Computed values

According to DFT-LDA, FeLaO3 (space group #221) (P = 3 GPa) has a density of states N(E) averaged over approximately EF ± 0.2 eV of 0.500 states/eV per atom, a spin polarisation of the electronic states near the Fermi level of -66.34 % and a largest on-site spin moment of 2.253 Bohr magnetons. In the lab, FeLaO3 (Pnma) at ambient pressure shows an ordered moment of 4.6 μB (for Fe).
According to GGA-PBEsol, Al3GaO6 (space group #146) has a V/N of 8.9 A^3/atom.
At the GGA-PBE level, MoO9W2 (space group #65) ((001)-plane biaxial strain: +2%) (remark: doubtful) shows a strain energy per atom of 15.40 meV per atom.
According to r²SCAN, α-GeTe (space group #160) ((11-20)-plane biaxial strain: +1.6%) has a V/N of 28.4 A^3/atom. Measurements on unstrained GeTe (Fm-3m) find a volume of 27.27 Å³/atom (diffraction).
According to GGA-PBEsol, α-AlC2Ti3 has a V/N of 12.4 A^3/atom.
According to GGA-PBEsol, GeLi2PbS4 (space group #82) ((001)-plane biaxial strain: -2%) has an out-of-plane strain normal to (001) of 2.581 %.
According to GGA-PBEsol, La2ScVO6 (space group P4/mmm) has a computed band gap of 0.00 eV.
According to GGA-PBE, AgCu2In (space group #156) has a V/N of 16.0 A^3/atom.
At the GGA-PBE level, La2O6PbTi (space group #148) (P = 4.5 GPa) shows a lattice parameter a of 6.064 angstrom, a unit-cell parameter c of 13.86 angstrom, a ρ_calc of 7.098 g/cm^3, an average nearest-neighbor distance of 2.100 angstrom, a minimum first-shell coordination distance d_min of La of 2.346 angstrom and a longest La–neighbour distance in the first coordination sphere of 2.595 angstrom.
According to r²SCAN, NaVSe2 (space group R-3m) has a net magnetization of 0.50 μB/atom.
According to GGA-PBE, Ca2GeO4 (space group #55) has a mh* (harmonic average over directions) of 1.972 m_e, an isotropic shear modulus μ (Hill approximation) of 70.10 GPa, an isotropic Young's modulus in the Voigt–Reuss–Hill (VRH) scheme of 177.4 GPa, a νH of 0.265 and an aggregate compressional wave velocity VP of 7.225 km s⁻¹.
According to PET-OMat-S (machine-learned potential), AlLiS2 (space group #160) has an elastic stiffness coefficient c44 of 13.20 GPa, a νH of 0.282, an aggregate compressional wave velocity VP of 5.635 km s⁻¹, a transverse sound velocity vt of the polycrystalline aggregate of 3.104 km s⁻¹ and a Debye temperature ΘD from the average sound velocity of 378.7 K.
According to PBE+U, O7Sb2V2 (space group #74) has a V/N of 12.3 A^3/atom.
At the GGA-PBEsol level, AlInN10Sc8 (space group #83) (strained +4.5% in shear between [110] and [001]) (remark: doubtful) shows an average electron effective mass of 0.36 m_e.
According to DFT-LDA, Al2AsBi (space group #115) has a lowest optical phonon frequency at Γ (imaginary shown as negative) of 61.19 cm⁻¹.
At the r²SCAN+D3(BJ) level, Zn3S2Te (space group I-4m2) shows an isotropic shear modulus μ (Hill approximation) of 31.12 GPa, an isotropic Young's modulus in the Voigt–Reuss–Hill (VRH) scheme of 81.17 GPa, an elastic stiffness coefficient c11 of 122.2 GPa, an elastic stiffness coefficient c12 of 31.95 GPa and an elastic stiffness coefficient c13 of 55.91 GPa.
According to HSE06@PBE, K2NbO6Ta (space group #123) has a computed lowest direct band-gap energy E_dir of 3.860 eV.
According to PET-OMat-S (machine-learned potential), HfTiSi2 (space group P21/m) (+2.4% biaxial strain in the (001) plane, other dimensions held) has a strain energy per atom of 19.53 meV per atom and an average in-plane stress (tensile positive) of 7.614 GPa.
According to PBE+D3(BJ), GaVS2Se2 (space group P-4m2) (-3% biaxial strain in the (001) plane) has a net magnetization of 0.16 μB/atom.
At the GGA-PBE level, bcc Fe shows a net magnetization of 2.25 μB/atom. In experiments on Fe (Im-3m), the saturation moment per atom is 2.22 μB (magnetization).
According to PW91, MoSeTe (space group #160) (strained +4.5% in shear between [1-100] and [0001]) (remark: doubtful) has an average electron effective mass of 0.53 m_e.
At the PET-MAD-S 1.6+D3(BJ) (machine-learned potential) level, CGe2Si2Sn (space group #156) shows a V/N of 19.2 A^3/atom.
According to r²SCAN, Pt2Pd2GeSi3 (space group Pm) (+3% uniaxial strain along [001]) has a lattice parameter a of 5.611 angstrom, a lattice constant b of 3.514 angstrom, a unit-cell parameter c of 12.52 angstrom, a ρ_calc of 10.22 g/cm^3, an average nearest-neighbor distance of 2.448 angstrom and a minimum first-shell coordination distance d_min of Pt of 2.417 angstrom.
At the GGA-PBEsol level, Th3Tl5 (space group #63) (+1% biaxial strain in (001), no Poisson relaxation) shows a density of states N(E) averaged over approximately EF ± 0.4 eV of 0.632 states/eV per atom, a strain energy per atom of 3.036 meV per atom and an average in-plane stress (tensile positive) of 1.720 GPa.
At the GGA-PBE level, Mg2Sb2Sr (space group #164) shows a computed band gap of 1.00 eV.
According to r²SCAN, HfO4Sn (space group #115) (remark: doubtful: it includes the strain energy of another functional's geometry) has an E_f of -2.83 eV per atom.
At the r²SCAN level, Pb5S4Se (space group I4/mmm) (at 6 GPa) shows a V/N of 24.8 A^3/atom.
At the GGA-PBEsol level, O8Ti3W (space group #8) shows a density of states N(E) averaged over approximately EF ± 0.4 eV of 0.221 states/eV per atom.
According to r²SCAN, Na3NbO8 (space group #121) has a V/N of 12.2 A^3/atom.
According to GGA-PBEsol, gamma-CuTi ((100)-plane biaxial strain: -0.5%) has a V/N of 13.8 A^3/atom. When unstrained CuTi (P4/nmm) is measured, the volume is 14.22 Å³/atom (diffraction).
According to r²SCAN, Hf3S4Se4Zr (space group #156) ((0001)-plane biaxial strain: +2.4%) has a mh* (harmonic average over directions) of 0.615 m_e.
According to DFT-LDA, GeNi2Si (space group #4) (remark: doubtful: it includes the strain energy of another functional's geometry) has an E_f of -0.31 eV per atom.